Computed values

RPBE run on Cr2WMoN4 (Cm), under biaxial strain of -1.2% in the (100) plane finished: density of states within about 0.2 eV of the Fermi level = 0.645 states/eV per atom
MACE-MPA-0 (machine-learned potential) run on GaAlPSb (R3m), +1% biaxial strain in the (0001) plane finished: lowest optical phonon at the zone centre (negative if imaginary) = 69.82 cm⁻¹
PBEsol run on NiAg2In (P3m1) finished: density of states within about 0.2 eV of the Fermi level = 0.531 states/eV per atom, mean Fermi velocity = 5.470 10⁵ m/s
GFN1-xTB (tight binding) run on GaAl5P5Sb (Cm) finished: volume = 22.1 Å³/atom
r2SCAN run on TiVO3 (R3c) (remark: doubtful) finished: volume = 10.3 Å³/atom
LDA run on B2 AuZn finished: density of states within about 0.2 eV of the Fermi level = 0.238 states/eV per atom, mean Fermi velocity = 14.56 10⁵ m/s, Drude plasma energy (mean over directions) = 9.778 eV, resistivity times mean free path, ρλ (mean over directions) = 8.014 10⁻¹⁶ Ω m²
WC run on Mg2CdZn3Se6 (P3m1), (11-20)-plane biaxial strain: +1%, cell clamped out of plane finished: hole mass (harmonic mean over directions) = 0.400 m_e, energy relative to the unstrained cell = 2.007 meV/atom, mean in-plane stress, positive in tension = 1.236 GPa
r2SCAN run on LaNbC2 (P4/mmm) (remark: without LO-TO splitting) finished: top optical phonon = 578 cm-1
PBEsol run on Fe2PtNi (P2/m), +3% [010] uniaxial strain finished: net moment = 1.63 μB/atom
PBE run on Li4AgBr5 (I4/mmm), at 2 GPa finished: mean electron mass = 0.39 m_e
PBEsol run on paraelectric SrBi2Ta2O9 (I4/mmm), at 4 GPa finished: hole mass (harmonic mean over directions) = 1.446 m_e
HSE06 run on 4H-SiC finished: calculated band gap = 3.19 eV; vs lab value: band gap 3.26 eV (4H, indirect)
PBE run on Ge2ZrTiO6 (Pmm2) (remark: doubtful) finished: hole mass (harmonic mean over directions) = 0.648 m_e
PBEsol run on NaYBi6 (P4/mmm), +2.25% uniaxial strain along [001], other dimensions held finished: mean distance to the nearest neighbour = 3.407 Å, shortest distance from Na to its first shell of neighbours = 3.407 Å, longest distance from Na to its first shell of neighbours = 3.529 Å
RPBE run on Ti3Co3Ge2Si (P-6) (remark: doubtful: it includes the strain energy of another functional's geometry) finished: energy of formation = -0.59 eV/atom
PET-OMat-S (machine-learned potential) run on ZrHf2Nb2N5 (Imm2) (remark: without LO-TO splitting) finished: top optical phonon = 531 cm-1
rev-vdW-DF2 run on La2FeAlO6 (P4/mmm) (remark: doubtful: it includes the strain energy of another functional's geometry) finished: energy of formation = -3.09 eV/atom
r2SCAN run on InBiO2 (P4mm) finished: energy of formation = -1.17 eV/atom
PBE run on LaYAl2O6 (I-42m), (001)-plane biaxial strain: -3%, cell clamped out of plane finished: energy relative to the unstrained cell = 28.52 meV/atom, mean in-plane stress, positive in tension = -14.96 GPa
PBEsol run on MnGa2SiO6 (P-6m2), fixed MnGa2GeO6 cell finished: net moment = 0.45 μB/atom
PBEsol run on BaSr2Ti3O9 (P4/mmm), -1.5% uniaxial strain along [110] finished: volume = 12.0 Å³/atom
PET-MAD-S 1.6+D3(BJ) (machine-learned potential) run on wurtzite GaN (P63mc) finished: shear modulus (Hill average) = 110.5 GPa, Young's modulus (Hill average) = 278.4 GPa, elastic constant C11 = 355.0 GPa, elastic constant C12 = 130.8 GPa, elastic constant C13 = 94.24 GPa, elastic constant C33 = 388.1 GPa; vs lab value: shear modulus 118 GPa, Young's modulus 323 GPa (single crystal, 298 K), C11 390 GPa (single crystal, 300 K), C12 145 GPa (wurtzite), C13 106 GPa (wurtzite, single crystal, bulk), C33 398 GPa (wurtzite, single crystal, bulk)
PBEsol run on RbAuO2 (Cmcm), under biaxial strain of +2.4% in the (001) plane finished: volume = 22.5 Å³/atom; vs lab value: unstrained RbAuO2 (Cmcm): volume 20.89 Å³/atom (diffraction)
SevenNet-0 (machine-learned potential) run on CdZn3O4 (P-43m) finished: volume = 13.5 Å³/atom
LDA run on BiGaO3 (C2/m) finished: calculated band gap = 1.59 eV
PBE run on InCu7O4 (C2/m), under biaxial strain of +1.5% in the (001) plane finished: energy relative to the unstrained cell = 0.483 meV/atom, mean in-plane stress, positive in tension = 0.559 GPa
EAM (force field) run on L12 TiPd3 finished: shear modulus (Hill average) = 33.94 GPa, Young's modulus (Hill average) = 94.32 GPa, elastic constant C11 = 164.7 GPa, elastic constant C12 = 131.3 GPa, elastic constant C44 = 54.39 GPa, Poisson's ratio (Hill average) = 0.390
r2SCAN run on HfTeS2, sheet (remark: doubtful: it includes the strain energy of another functional's geometry) finished: energy of formation = -1.22 eV/atom
PET-OMat-S (machine-learned potential) run on Ti (Fm-3m) finished: volume = 17.2 Å³/atom; vs lab value: Ti (P63/mmc): volume 17.66 Å³/atom (diffraction)
PBEsol run on Li3TaO4 (Pmn21), -0.5% [001] uniaxial strain finished: energy relative to the unstrained cell = 0.021 meV/atom, uniaxial stress, positive in tension = -0.080 GPa
HSE06@PBE run on wurtzite ZnO (P63mc), applied [0001]–[11-20] shear of +1.8% finished: calculated band gap = 2.45 eV; vs lab value: unstrained ZnO (wurtzite, P63mc): band gap 3.2 eV
PBEsol run on Sb3GaO4S2 (Amm2), at 8 GPa finished: density of states within about 0.2 eV of the Fermi level = 0.109 states/eV per atom